| Compound | Symmetry | Case | measured | Method | Remark | Result |
|---|---|---|---|---|---|---|
| C₂H₃AgN₄ | No. 15 | CB electrons | - | r2SCAN with spin–orbit coupling | - | Seebeck coefficient at 600 K (doping 1e+18 per cm³) -653 μV/K; Seebeck coefficient at 600 K (doping 1e+19 per cm³) -455 μV/K; Seebeck coefficient at 600 K (doping 1e+20 per cm³) -260 μV/K; Seebeck coefficient at 600 K (doping 1e+21 per cm³) -88 μV/K |
| BrCl | No. 63 | valence-band holes | - | HSE06 with spin–orbit coupling | - | highest power factor over relaxation time (300 K) 28 ×10¹⁰ W/(m K² s); highest power factor over relaxation time (600 K) 62 ×10¹⁰ W/(m K² s); highest power factor over relaxation time (900 K) 74 ×10¹⁰ W/(m K² s) |
| Ta₂PdSe₂S₄ | No. 12 | - | - | HSE06 with spin–orbit coupling | - | undoped Seebeck coefficient (300 K) -21 μV/K; undoped Seebeck coefficient (600 K) -13 μV/K; undoped Seebeck coefficient (900 K) -6 μV/K |
| CoPtRuO₆ | No. 163 | - | - | r2SCAN+U | - | rms displacement along one axis at 0 K (Co) 0.040 Å; rms displacement along one axis at 0 K (Pt) 0.026 Å; rms displacement along one axis at 0 K (Ru) 0.032 Å; rms displacement along one axis at 0 K (O) 0.053 Å |
| Sm₃MnGaS₇ | No. 173 | 300 K | - | r²SCAN | - | lattice thermal conductivity 1.8 W/(m K); isotopically pure lattice thermal conductivity 1.8 W/(m K); lattice thermal conductivity in 100 nm grains 1.3 W/(m K); lattice thermal diffusivity 1.0 mm²/s; isochoric heat capacity 1.76 MJ/(m³ K); heat capacity weighted anharmonic linewidth percent of frequency 2.4 |
| ThPdIn | No. 189 | - | - | r²SCAN | - | highest mode slope 3.6 cm-1/GPa; highest mode Gruneisen parameter 2.15; least Gruneisen parameter of modes from 50 cm-1 1.4; bulk modulus 105 GPa |
| SrCoRhO6 | P1 | - | - | r2SCAN+U and HSE06 | - | static permittivity 18.3 |
| AgNiFeF₆ | No. 163 | - | - | r2SCAN+U and HSE06 | - | strongest infrared line 376 cm-1; strongest infrared line's intensity 1135 km/mol; total infrared intensity 2219 km/mol; highest polar longitudinal frequency 546 cm-1 |
| L10 MnPt | - | - | - | PBEsol | - | current weighted mean free path at 300 K 49 nm; size of the currents spin polarisation 0.0 % |
| MgGaON | No. 29 | - | - | r²SCAN | - | rms displacement at 298 K (O, a) 0.072 Å; rms displacement at 298 K (O, b) 0.069 Å; rms displacement at 298 K (O, c) 0.076 Å; rms displacement at 298 K (N, a) 0.066 Å; rms displacement at 298 K (N, b) 0.072 Å; rms displacement at 298 K (N, c) 0.065 Å |
| Na₂CdCl₄ | No. 55 | - | - | r²SCAN | - | static permittivity 7.7 |
| TiRuIrAl | No. 216 | 300 K | - | r²SCAN | - | lattice thermal conductivity 24 W/(m K); isotopically pure lattice thermal conductivity 26 W/(m K); lattice thermal conductivity in 100 nm grains 13 W/(m K); lattice thermal diffusivity 9.1 mm²/s; isochoric heat capacity 2.66 MJ/(m³ K); heat capacity weighted anharmonic linewidth percent of frequency 0.32 |
| Ge2ON2 | Cmc21 | - | - | r²SCAN | - | rms displacement at 298 K (Ge, a) 0.069 Å; rms displacement at 298 K (Ge, b) 0.061 Å; rms displacement at 298 K (Ge, c) 0.059 Å; rms displacement at 298 K (O, a) 0.070 Å; rms displacement at 298 K (O, b) 0.103 Å; rms displacement at 298 K (O, c) 0.109 Å |
| CoGa₃ | No. 136 | - | volume 15.60 Å³/atom (diffraction) | r²SCAN | - | zero point swelling 0.46 % of volume; volume at 300 K 15.44 Å³/atom; density at 300 K 7.21 g/cm³; static bulk modulus 111 GPa; bulk modulus at 0 K 109 GPa; bulk modulus at 300 K 106 GPa |
| Mg3Sn(CO3)4 | R32 | - | - | r²SCAN | has imaginary modes; without LO-TO splitting | top optical phonon 1484 cm-1 |
| SrP | No. 189 | - | - | r2SCAN+rVV10 and r2SCAN | - | mean longitudinal polar phonon 31 meV |